Formula, Symmetry, Case, Method, Remark, Result, measured
zinc-blende cadmium(II) telluride, "F4̄3m, #216", +2.4% biaxial strain in the (001) plane, DFT (r2SCAN), -, m_e* 0.09 m_e, unstrained CdTe (F-43m): electron mass 0.096 m_e
tetragonal Zn₂STe, "P4̄m2, #115", +3.6% biaxial strain in the (001) plane, DFT-PBEsol, -, bulk modulus B 54 GPa, -
orthorhombic NbMoN₂, "Pmm2, #25", -, DFT-PBEsol, -, lowest zone-centre optic mode frequency (negative when imaginary) 202.8 1/cm; EPC constant λ 0.479; average distance an electron travels between collisions at 300 K 6.866 nm, -
tetragonal TaTiW₂, "P4/mmm, #123", -, MACE-MPA-0 (machine-learned potential), -, bulk modulus B 204 GPa, -
tetragonal BaFBr, "P4/nmm, #129", on the lattice of BaFCl, DFT-PBE, -, reciprocal of the direction-averaged inverse hole effective mass 1.131 m_e, -
rock-salt strontium monoxide, -, -1% biaxial strain in the (001) plane, DFT-PBEsol, -, calculated electronic band gap 3.16 eV, unstrained SrO (Fm-3m): band gap 5.7 eV
D022 NbPd₃, -, -, DFT (LDA), -, N(E) within ~0.2 eV of E_F 0.460 states/eV per atom; average electron speed at the Fermi level 4.692 10⁵ m/s, -
L12 Pt₃Sn, -, "+2% biaxial strain in the (001) plane, other dimensions held", DFT (r2SCAN), -, mean nearest-neighbor separation 2.875 Å; minimum first-shell coordination distance d_min of Sn 2.875 Å; longest Sn bond length in the first coordination shell 2.903 Å, -
tetragonal MgZn₂O₃, "I4̄m2, #119", -, RPBE+D3, -, reciprocal of the direction-averaged inverse hole effective mass 0.716 m_e, -
tetragonal Rb₂ICl, "P4/mmm, #123", -, PBE+D3, -, atomic volume 45.9 Å^3/atom, -
trigonal B₂NP, "P3m1, #156", +3.6% shear strain between [11-20] and [1-100], PBEsol on HSE06 bands + SOC, -, "μ_h (300 K, directional average) 547.3 cm2/V·s", -
trigonal CdAg₂S₂, "P3̄m1, #164", -, DFT-PBE, doubtful, N(E) within ~0.2 eV of E_F 0.029 states/eV per atom, -
cubic Y₃PbS₄, "Pm3̄m, #221", -, DFT-PBEsol, -, heat of formation -1.64 eV/atom, -
tetragonal TiNbWAl₅, "P4/mmm, #123", -, PET-MAD-S 1.6 (machine-learned potential), -, atomic volume 16.0 Å^3/atom, -
Na2Te, Fm-3m, -, GW (G0W0 from PBEsol), -, calculated E_g^dir 3.477 eV, -
rhombohedral GaAlN₂, "R3m, #160", -, HSE06@PBE, -, calculated electronic band gap 4.01 eV, -